{"compound": "Rb2Ag(CN)2", "space_group": "P-1", "method": "HSE06", "theoretical band gap [eV]": 3.15}
{"compound": "La1 Sn1", "space_group": "Pm-3m", "method": "PBE", "theoretical band gap [eV]": 0.00}
{"compound": "As5 La3 Ta1", "space_group": "P63/m", "system": "spin-paired calculation", "method": "r²SCAN", "theoretical band gap [eV]": 0.00}
{"compound": "Ga1 Ge5 Mn6 Y1", "space_group": "P-6m2", "method": "r²SCAN", "theoretical band gap [eV]": 0.00}
{"compound": "Bi1 Cd1 Cl1 O2", "space_group": "P21/m", "method": "G0W0 with spin-orbit coupling", "theoretical band gap [eV]": 4.55}
{"compound": "Zn3H2Cl4", "space_group": "Fdd2", "method": "HSE06", "theoretical band gap [eV]": 5.93}
{"compound": "Ag2 Hf1 Se4 Tl2", "space_group": "C2/m", "method": "HSE06", "theoretical band gap [eV]": 0.97}
{"compound": "olivine-type NaLuSiO4", "method": "HSE06", "theoretical band gap [eV]": 6.08}
{"compound": "Bi1 O4 Ta1", "space_group": "Cmc21", "method": "DD-r²SCANH with spin-orbit coupling", "theoretical band gap [eV]": 4.03, "expt.": "Bi1 O4 Ta1 (phase not stated): band gap = 2.7 eV"}
{"compound": "NaBa2ZrN3", "space_group": "P4/nmm", "method": "r²SCAN", "theoretical band gap [eV]": 0.52}
{"compound": "Br4 Cs2 Mg1", "space_group": "Pnma", "method": "HSEsol", "theoretical band gap [eV]": 5.39}
{"compound": "cubic CsCdBr3", "method": "r²SCAN+rVV10", "theoretical band gap [eV]": 1.45, "expt.": "CsCdBr3 (P63/mmc): optical gap = 4.1 eV (experimental value quoted from earlier work)"}
{"compound": "Ge2 Lu1 Mn2", "space_group": "I4/mmm", "method": "r²SCAN", "theoretical band gap [eV]": 0.00}
{"compound": "Be1 C1 O3", "space_group": "Ama2", "method": "PBE0", "theoretical band gap [eV]": 8.68}
{"compound": "Cl24 K10 Pd5", "space_group": "P4/mmm", "method": "HSEsol", "theoretical band gap [eV]": 1.12}
{"compound": "Cu1 Rb2 Sb1", "space_group": "Cmcm", "method": "HSE06", "theoretical band gap [eV]": 1.69}
{"compound": "Li1 Lu1 O4 Si1", "space_group": "I-4", "method": "DD-r²SCANH with spin-orbit coupling", "theoretical band gap [eV]": 8.66}
{"compound": "Ba1 Lu2 S4", "space_group": "Cmcm", "method": "r²SCAN+rVV10", "theoretical band gap [eV]": 1.53}
{"compound": "K2NiMnCl6", "space_group": "P4/mmm", "method": "r²SCAN+U", "theoretical band gap [eV]": 2.70}
{"compound": "Mn3 S4 Se2", "space_group": "P3m1", "method": "r²SCAN+rVV10", "theoretical band gap [eV]": 0.00}
{"compound": "GdScSb", "space_group": "P4/nmm", "method": "PBE", "theoretical band gap [eV]": 0.00}
{"compound": "Cl1 Li3 S1", "space_group": "R-3m", "method": "HSE06", "theoretical band gap [eV]": 5.00}
{"compound": "Be1 Li1 O4 P1", "space_group": "Pna21", "method": "GW (G₀W₀@r²SCAN)", "theoretical band gap [eV]": 10.18}
{"compound": "C1 Ca5 La2", "space_group": "R-3m", "method": "PBE", "theoretical band gap [eV]": 0.00}
{"compound": "Cu1 Fe1 O5 P1", "space_group": "C2/c", "method": "PBEsol", "theoretical band gap [eV]": 0.20}
{"compound": "B1 Cu2 Ga1 Se4", "space_group": "I-4", "method": "HSE06", "theoretical band gap [eV]": 2.11}
{"compound": "HgAu2Se2", "space_group": "C2/c", "method": "HSE06", "theoretical band gap [eV]": 3.25}
{"compound": "CaAl2Si2-type BaMg2As2", "method": "PBE", "theoretical band gap [eV]": 1.13}
{"compound": "Al1 F1 O1", "space_group": "P21/c", "method": "HSE06+D3", "theoretical band gap [eV]": 7.25}
{"compound": "HoBi", "space_group": "Fm-3m", "method": "HSE06", "remark": "4f levels left out", "theoretical band gap [eV]": 0.00, "expt.": "band gap = 0 eV (metallic, no gap)"}
{"compound": "C3H2N2S", "space_group": "P1", "method": "r²SCAN+D4", "theoretical band gap [eV]": 3.10}
{"compound": "Ac2NiCoO6", "space_group": "Fm-3m", "method": "r²SCAN+U", "theoretical band gap [eV]": 0.00}